crystal & symmetry & system & observed & method & calculated band gap [eV] \\
\hline
GaS & Pnnm & - & GaS (β): band gap 2.5 eV (indirect) & hybrid DFT (HSE06) & 2.64 \\
Al5GaSbAs5 & P3m1, No. 156 & - & - & v2-sregTM & 0.54 \\
NaZn2GaO4 & I-42m & +2% biaxial strain in the (110) plane, other dimensions held & - & HSE12 & 3.72 \\
ordered Mg0.125Cd0.875O & P3m1, No. 156 & - & - & GW (G0W0@r2SCAN) & 0.69 \\
CaNi4GeP2 & P4/mmm & - & - & DFT-PBEsol & 0.00 \\
Mg3NSb & Pm-3m, No. 221 & +0.8% (001) biaxial strain & Mg3NSb (Pm-3m): smallest direct gap 1.3 eV (film, 295 K, optical absorption onset) & LAK & 1.04 \\
Pd2YLa & P4/mmm, No. 123 & at the lattice parameters of LaYAg2 & - & HISS+SOC & 0.00 \\
Zn4BeS4Se & Imm2, No. 44 & - & - & r2SCAN+rVV10 & 2.70 \\